MACE-MPA-0 (machine-learned potential) run on K2HgSnTe4 (space group I-42m) finished: bulk modulus = 15 GPa
HSE06 run on SrPt2B (space group P3_212), N substitutional on B (N_{B}), sublattice concentration 1/9 finished: density of states within about 0.4 eV of the Fermi level = 0.264 states/eV per atom
HSE06 run on Hf3Co4Ge2Si2 (space group C2/m), vanadium substitutional on Hf (6-fold site), sublattice concentration 1/9 finished: substitution energy = 1.69 eV
r2SCAN run on (11-20)-oriented Sc2O surface (space group P-3m1), 8.0 Å thick film finished: mean distance to the nearest neighbour = 2.125 Å, distance between the film's outermost nuclei = 6.447 Å, shortest distance between two atoms = 2.028 Å
PBEsol run on (010)-oriented AgCuGeSe3 surface (space group Cc), 6.0 Å thick film finished: calculated band gap = 0.00 eV
r2SCAN+SOC run on (010)-oriented ordered NbW0.5Mo1.5 surface (space group Cmmm), 20.2 Å thick film (remark: doubtful) finished: density of states within about 0.2 eV of the Fermi level = 0.551 states/eV per atom
PBEsol run on CsGaSe2 (space group C2), I substitutional on Se (I_{Se}) (6-fold site), sublattice concentration 1/16 finished: net spin moment of the cell = 1 μB, largest spin moment on one atom = 0.236 μB
r2SCAN-L run on SnO2 (space group P6322) finished: formation energy = -1.34 eV/atom [measured: SnO2 (rutile, P42/mnm): formation enthalpy -580 kJ/mol]
r2SCAN+D3(BJ) run on Hg6S5Te (space group C2) finished: lattice constant a = 7.486 Å, lattice constant c = 19.30 Å
MS0 run on CaSnN2 (space group I-42d), neutral Sn self-interstitial (Sn_{i}), 32-atom simulation cell finished: calculated widest gap near the Fermi level = 0.688 eV, calculated gap between filled and empty levels = 0.688 eV [measured: undoped CaSnN2 (R-3m): band gap 2.3 eV (UV-vis diffuse reflectance)]
WC run on Pd9CuIn2 (space group P4/mmm) finished: density of states within about 0.4 eV of the Fermi level = 0.837 states/eV per atom
HSE06 run on Ta5W3 (space group P4/mmm) finished: density of states within about 0.4 eV of the Fermi level = 0.760 states/eV per atom
r2SCAN run on MgCd2Zn3Se6 (space group Cm), neutral Zn vacancy (V_{Zn}) (site 3 of 3), 36-atom simulation cell (remark: doubtful: the moment doesn't fit the electron count, so bands are partly filled on this k-mesh) finished: net spin moment of the cell = 1.244 μB, largest spin moment on one atom = 0.182 μB
SCAN run on AuGaTe2 (space group I-42d) (remark: doubtful: it includes the strain energy of another functional's geometry) finished: formation energy = -0.27 eV/atom
PBEsol run on SnBi2As2S7 (space group Cm) finished: mean distance from Bi to its 6 nearest neighbours = 2.888 Å, mean distance from As to its 6 nearest neighbours = 2.592 Å
r2SCAN run on Sr4Al5Ga (space group Amm2) finished: mean distance from Al to its 2 nearest neighbours = 2.593 Å
r2SCAN+rVV10 run on CsCl-type ruthenium monosilicide finished: density of states within about 0.4 eV of the Fermi level = 0.146 states/eV per atom
r2SCAN+rVV10 run on MoRhP (space group Pnma), (010) surface, 3.9 Å film finished: work function = 4.48 eV
HSE06 run on (110)-oriented RbKCdO2 surface (space group I4mm), 11.3 Å thick film finished: surface energy = 0.14 J/m2
PBEsol run on Sr4Pd5Zn3 (space group P-6m2), Cu substituting for Pd (site 2 of 4), 1 in 15 finished: density of states within about 0.4 eV of the Fermi level = 0.416 states/eV per atom
r2SCAN run on Nb2Ir2In (space group P4/mbm) finished: density of states within about 0.2 eV of the Fermi level = 0.497 states/eV per atom
r2SCAN+rVV10 run on Al6PAs5 (space group C222), Sn substituting for As (site 1 of 3), 1 in 10 (remark: doubtful) finished: net spin moment of the cell = 0.333 μB, largest spin moment on one atom = 0.075 μB
r2SCAN+SOC run on (101)-oriented MoPt3Cu2 surface (space group P4/mmm), 10.7 Å thick film finished: work function = 5.05 eV
PBEsol run on (11-20)-oriented MgBeSe2 surface (space group P3m1), 5.8 Å thick film finished: ionization potential = 5.87 eV